Simulation summary

We ran DFT (r2SCAN) on cubic Ca$_6$Mg$_2$O (#225) and found that its line resistivity at 8 nm linewidth and 300 K (square cross-section, r2SCAN with any spin-orbit coupling correction) is 48.0 μΩ-cm, its r2SCAN Drude scattering time τ of electrons at room temperature, including any SOC correction is 15.3 fs, its r2SCAN Ziman electron-phonon resistivity at 77 K, SOC-corrected where applicable is 5.90 μΩ-cm, its Drude plasma energy at the r2SCAN level, with any correction for the spin-orbit interaction is 3.03 eV, its temperature coefficient of the phonon-limited resistivity at room temperature (r2SCAN, with any spin-orbit correction) is 0.357 % per K and its maximum-to-minimum directional resistivity ratio from r2SCAN with any spin-orbit coupling correction is 1.00. We ran DFT (r2SCAN) on BaTh2GeNb2O12 (C2/c, monoclinic) and found that its shear elastic modulus is 51 GPa and its elastic modulus (E) is 136 GPa. When Sc5MoTcC7 (Amm2) is calculated with DFT (r2SCAN), the Allen-Dynes logarithmic average frequency ω$_{ln}$ calculated with the r2SCAN functional is 35.7 meV and the r2SCAN product λ⟨ω²⟩ of EPC constant and mean square phonon frequency is 665 meV². When B20 cobalt monogermanide is calculated with DFT (r2SCAN), the heat of formation is -0.02 eV per atom. We ran r²SCAN+rVV10 on rhombohedral HfO$_3$Zn (#167) and found that its heat of formation is -2.90 eV per atom. When hexagonal As$_3$S$_3$SeSi$_3$W$_2$ (#174) (temperature: 300) is calculated with r²SCAN+D4, the direction-averaged phonon thermal conductivity of the isotopically pure crystal at room temperature from the Boltzmann transport equation with r2SCAN is 58.84 W m⁻¹ K⁻¹, the four-phonon scattering fraction for heat-carrying modes at room temperature from the Boltzmann transport equation with r2SCAN is 6.7 % and the r2SCAN BTE mean free path Λ$_{50}$ at 50% thermal conductivity accumulation at room temperature is 251.5 nm. When triclinic nickel(II) tungstate (#2) is calculated with r²SCAN+U, the theoretical min. direct gap is 2.98 eV and the theoretical fundamental gap including spin–orbit effects is 2.73 eV. When NiWO4 (P2/c) is measured, the smallest direct gap is 3.0 eV (nanostructure, UV-Vis-NIR absorbance) and the optical gap is 3.0 eV (from a Tauc plot that assumes an indirect gap, at room temperature, by optical absorption, on a platelet of compacted powder). When tetragonal ordered PtHg$_{0.25}$Zn$_{0.75}$ (#123) is calculated with DFT (PBEsol), the electrical resistivity due to phonon scattering at room temperature along the least resistive direction, with spin-orbit interaction is 3.72 μΩ-cm, the maximum-to-minimum directional resistivity ratio including the spin-orbit interaction is 1.40, the Ziman resistivity ρ$_e$-ph at T = 77 K with spin-orbit coupling (SOC) is 0.93 μΩ-cm, the phonon-limited (1/ρ)(dρ/dT) at room temperature (with SOC) is 0.347 % per K, the Drude electron collision time at room temperature with spin-orbit effects included is 25.0 fs and the plasma frequency (PBEsol+SOC) is 6.52 eV. When monoclinic silver tetrathiophosphate (#5) is calculated with r²SCAN+rVV10, the heat of formation is -0.24 eV per atom. We ran hybrid DFT (HSE06) on rhombohedral LaAlO3 (R-3c) and found that its theoretical min. direct gap is 5.52 eV, its theoretical density is 6.55 g/cc and its E$_{compound}$ − E$_{competing}$ phases is -44 meV/atom. As measured, it has a band gap of 5.6 eV (single crystal, optical measurement) and a density of 6.51 g/cm³ (rhombohedral perovskite). We ran DFT (r2SCAN) on orthorhombic B$_6$MgSc$_2$ (#65) and found that its heat of formation is -0.67 eV per atom. We ran r²SCAN+rVV10, from the Fermi surface on rhombohedral Ba$_2$O$_6$PbSb (#148) and found that its mean plasma energy ħω_p is 2.86 eV. We ran r²SCAN, with independent particles on α-moly disilicide (#139) and found that its imaginary part of the film's refractive index at 365 nm is 2.37 and its film refractive index at 365 nm is 4.68. When trigonal Mg$_4$NiO$_5$ (#164) is calculated with r²SCAN+U, the highest magnetic moment on any atom is 1.68 Bohr magnetons, the spontaneous magnetization is 0.00 T and the magnetic energy difference ΔE = E$_{other}$ − E$_{FM}$ (lowest-energy other order) is -90 meV per magnetic atom. We ran DFT (r2SCAN) on orthorhombic AsLi$_2$Na (#62) and found that its compression modulus is 29 GPa. We ran G0W0 from r²SCAN (with r²SCAN's spin-orbit coupling added) on tetragonal BeMgTe$_2$ (#122) and found that its theoretical G0W0+SOC direct band gap is 3.27 eV and its theoretical E$_g$,dir − E$_g$ (G0W0+SOC) is 0.00 eV. We ran the RPA on the rivals' mixture (on r²SCAN's orbitals) on HfSnO3 (R-3) and found that its RPA energy with respect to decomposition products is 138 meV/atom. We ran DFT (r2SCAN) on tetragonal Co$_3$Lu$_5$ (#130) and found that its compression modulus is 60 GPa. We ran strained cells' levels (r²SCAN, without spin-orbit coupling) on rhombohedral CdI$_2$Sb$_2$ (#166) (temperature: 900, bands: hse06, carriers: electrons, doping: 19) and found that its deformation potential constant E$_1$ for electrons is 1.4 eV. We ran DFT (r2SCAN) on tetragonal ordered Ba$_{0.5}$Ca$_{0.5}$Sn$_3$ (112) (#123) and found that its work function Φ is 3.40 eV. When CaHfZrN3 (P3m1) is calculated with DFT (r2SCAN), the difference in reflectivity between polarization directions at a wavelength of 555 nm is 0 points. We ran TASK on rhombohedral AgKO$_6$Ta$_2$ (#155) and found that its theoretical TASK band gap indirectness (E$_{dir}$ − E$_g$) is 0.02 eV. We ran DFT (r2SCAN) on CaMgS2 (R-3m) and found that its compression modulus is 70 GPa. When rhombohedral Ba$_6$S$_{15}$SeV$_4$ (#160) is calculated with DFT (r2SCAN), the atomic volume is 26.5 Å³/atom.